When LiLu2Ir (Fm-3m) is calculated with DFT-r2SCAN, the share of sunlight that a flat surface absorbs is 51 %, the plasmonic quality −ε1/ε2 at 633 nm is 0.00, the reflectance at 633 nm is 38 %, the transmittance of daylight through a film 10 nm thick is 42 %, the contrast of the reflectance between polarisations at 633 nm is 0 points and the ratio of the second-greatest to the greatest of the three principal plasma energies is 1.

We ran DFT-r2SCAN on Rb2WO4 (C2/m) and found that its volume is 20 Å³/atom. In the lab, it shows a volume of 20.38 Å³/atom (diffraction).

We ran DFT-PBE on LaIr2B2C (I4/mmm) and found that its density is 11.64 g/cm³, its energy above competing phases is 63 meV/atom, its cohesive energy is 7.10 eV/atom and its states at Fermi level is 0.39 per eV per atom.

When Ba2PdZrO6 (Fm-3m) is calculated with DFT-r2SCAN, the volume is 14 Å³/atom.

When NaMnAs (P4/nmm) is calculated with r2SCAN+rVV10, the largest atomic moment is 3.93 μB, the magnetisation is 0.00 T and the lead of parallel spins over the best other order is -474 meV per magnetic atom. As measured, it has an ordered moment of 4.01 μB (for Mn, at 14 K, by neutron diffraction).

When GeS (C2/m) is calculated with r2SCAN+D4, the volume is 24 Å³/atom. As measured, GeS (Pnma) has a volume of 20.54 Å³/atom (diffraction).

We ran DFT-r2SCAN on MgB2C2 (Pbcn) (temperature: 300) and found that its share of the heat-carrying phonons' scattering that is by four-phonon collisions at 300 K by the Boltzmann equation in r2SCAN is 5 % and its free path beyond which half of the heat is carried at 300 K by the Boltzmann equation in r2SCAN is 17.8 nm.

When NaTaWS4 (Pmma) (temperature: 300) is calculated with Boltzmann equation in PET-MAD, on a structure that the potential relaxed and DFT didn't, the mean lattice thermal conductivity at 300 K by the Boltzmann equation in a learned potential is 9.39 W/(m K), the lattice thermal conductivity in its best direction at 300 K by the Boltzmann equation in a learned potential is 13.87 W/(m K), the lattice thermal conductivity in its worst direction at 300 K by the Boltzmann equation in a learned potential is 0.87 W/(m K), the ratio of the best direction's lattice thermal conductivity to the worst's at 300 K by the Boltzmann equation in a learned potential is 15.99, the mean lattice thermal conductivity with one isotope of each element at 300 K by the Boltzmann equation in a learned potential is 9.61 W/(m K) and the mean width of the phonons, as a share of their frequency, at 300 K by the Boltzmann equation in a learned potential is 1.0 %.

When LiThCu4 (F-43m) is calculated with DFT-PBE, the volume is 16 Å³/atom.

We ran DFT-r2SCAN on Al4CO4 (I-4) and found that its density is 2.91 g/cm³, its energy above competing phases is 73 meV/atom and its cohesive energy is 6.14 eV/atom.

When BiCl3 (Pnma) is calculated with r2SCAN+rVV10, the volume is 26 Å³/atom. When BiCl3 (Pna21) is measured, the volume is 27.58 Å³/atom (diffraction).

We ran DFT-r2SCAN on Li3MgPd2Ge2 (P3m1) and found that its width of the hyperbolic range of photon energy is 0.00 eV, its chroma C* is 11, its lightness L* is 81, its redness a* is 2, its yellowness b* is 10 and its least plasma energy over polarisations is 3.30 eV.